Computed values

Formula; Symmetry; System; measured; Method; Remark; Result
ordered Mg₀.₅Zn₀.₅O; P3m1, trigonal; +1.5% isotropic strain within the (0001) plane; -; SevenNet-l3i5 (machine-learned potential); -; "strain energy 3.236 meV/atom; mean in-plane stress (negative in compression) 2.726 GPa"
O₂Sn; P4₂/nmc, tetragonal; -; -; optB88-vdW; doubtful; hole effective mass (harmonic mean over directions) 2.902 m_0
ordered Ta₀.₅Nb₀.₅S₂; P-6m2, hexagonal; -; -; rVV10; -; bulk modulus B0 53 GPa
NaIO2F2; Cmcm; +1.2% biaxial strain in the (010) plane; -; SCAN; -; calculated direct band gap 4.745 eV
LaLuO3; P3m1; -1% biaxial strain in the (0001) plane; -; WC; -; V/N 14 Å3/atom
InO₆Pb₂V; Amm2, orthorhombic; in the ScPb₂VO₆ lattice; -; DFT (PBEsol); -; conduction-band effective mass 1.28 m_0
PtCo3GeSi3; Pm; +2.4% biaxial strain in the (001) plane; -; r2SCAN meta-GGA; -; "density of states at the Fermi energy 0.338 states/eV per atom; strain energy 14.53 meV/atom; mean in-plane stress (negative in compression) 7.359 GPa"
BiSb₃Te₆; R3m, rhombohedral; -; -; PET-OMAD-S+D3(BJ) (machine-learned potential); -; V/N 30 Å3/atom
OSn; Pmn2₁, orthorhombic; +1% uniaxial deformation along [001]; unstrained OSn (P4/nmm): volume = 17.48 Å³/atom (diffraction); PET-OMat-S+D3(BJ) (machine-learned potential); -; V/N 18 Å3/atom
CaMgF4; P4/mmm; -; -; DFT (PBE); doubtful: the cell is unstable against strain in DFT; "single-crystal elastic constant C11 142.1 GPa; single-crystal elastic constant C12 92.40 GPa; single-crystal elastic constant C13 37.44 GPa; single-crystal elastic constant C33 199.6 GPa; single-crystal elastic constant C44 -18.23 GPa"
Co₃Mn₃Pt₂; P-4m2, tetragonal; +1% uniaxial deformation along [001]; -; DFT (PBEsol); -; "electronic density of states near the Fermi level (within about 0.2 eV) 1.528 states/eV per atom; near-EF spin polarization -2.05 %; largest atomic spin magnetic moment 3.214 μ_B"
ordered W₀.₁₂₅Mo₀.₈₇₅N; P3m1, trigonal; -; -; MACE-MPA-0 (machine-learned potential); -; bulk modulus B0 370 GPa
monoclinic HfO₂; -; (001)-plane biaxial strain: +3%, cell clamped out of plane; unstrained HfO2 (P21/c): band gap = 5.9 eV; DFT (PBEsol); -; calculated E_gap 4.0 eV
Li₂NbPS₆; R3, rhombohedral; under uniaxial strain of +2% in the [1-100] direction, other dimensions fixed; -; PBE0@PBE; -; calculated direct band gap 2.416 eV
CsCrF3; C2/m; -; -; DFT (PBEsol); -; largest atomic spin magnetic moment 3.641 μ_B
Zn5SeTe4; I-4; -; -; PET-OMat-S+D3(BJ) (machine-learned potential); -; V/N 27 Å3/atom